PtTiSi2 (100) surface (Pmn2_1), 8.0 Å slab by DFT-PBEsol => surface energy per unit area 1.31 J/m^2
gamma-TiCu (P4/nmm) by DFT-PBEsol (remark: doubtful: it includes the strain energy of another functional's geometry) => ΔHf -0.14 eV/atom [experiment: formation enthalpy = -19.2 kJ/mol (powder, high-temperature calorimetry)]